Calculated properties

Crystal	Space group	System	Theory	Remark	Result	expt.
barium aluminum niobium oxide (Ba2AlNbO6)	Fm-3m, No. 225	-	MACE-MPA-0 (machine-learned potential)	without LO-TO splitting	highest phonon wavenumber at q = 0 (without LO–TO splitting) 731 cm⁻¹	-
intermetallic Mn2PtNi	Pmmm, No. 47	-	DFT-PBEsol	doubtful	average DOS within approximately ±0.2 eV of the Fermi level 1.317 states/eV per atom; Fermi velocity averaged over the Fermi surface 2.170 10⁵ m/s	-
ordered Ge0.25Si0.75O2	C2, No. 5	under biaxial strain of +2.4% in the (001) plane	DFT-PBEsol	-	cell volume per atom 16 A^3/atom	-
barium lead zirconium oxide (BaPbZr2O6)	Amm2, No. 38	-	DFT-PBEsol	-	crystallographic density Dx 7.102 g cm⁻³; mean NN distance 2.160 Å; lattice parameter along the a axis 8.318 Å; b-axis lattice constant 5.882 Å; cell length c 5.954 Å; mean distance d_avg of the 12 nearest atoms from the Pb site 2.967 Å	-
Ba2 Bi1 O6 Sb1	P4/mmm, No. 123	-	DFT-PBEsol	-	cell volume per atom 16 A^3/atom	Ba2 Bi1 O6 Sb1 (R-3): volume = 15.66 Å³/atom (diffraction)
Cl1 P1 Zn2	P3m1, No. 156	-	SevenNet-l3i5+D3(BJ) (machine-learned potential)	without LO-TO splitting	highest phonon wavenumber at q = 0 (without LO–TO splitting) 351 cm⁻¹	-
ordered NbAs0.5P0.5	Imm2, No. 44	uniaxial strain ε = -0.5% along [100]	DFT (LDA)	-	calculated E_gap 0.0 eV	-
cubic WO3	-	uniaxial strain ε = +1.6% along [001]	GW (G0W0 from PBE)	-	calculated smallest valence-to-conduction band gap at the same k-point 2.120 eV	unstrained WO3 (P21/c): smallest direct gap = 3.5 eV (direct optical gap, photoelectrochemical)
ordered Ge0.5Si0.5SSe	C2, No. 5	-	DFT (LDA)	-	K0 26 GPa	-
zirconium tantalum titanium silicide (ZrTaTi2Si4)	Pmmm, No. 47	-	LDA (VWN)	-	average DOS within approximately ±0.2 eV of the Fermi level 0.581 states/eV per atom	-
W2MoO9	P4/mmm	-	DFT-r2SCAN	-	lattice parameter along the a axis 3.803 Å; cell length c 11.41 Å; crystallographic density Dx 6.114 g cm⁻³; mean NN distance 1.900 Å; minimum first-shell coordination distance d_min of W 1.902 Å; longest W bond length in the first coordination shell 1.905 Å	-
tin hafnium ruthenium oxide (Sn2HfRuO6)	P4/mmm, No. 123	at a pressure of 16 GPa	SevenNet-l3i5 (machine-learned potential)	-	cell volume per atom 12 A^3/atom	-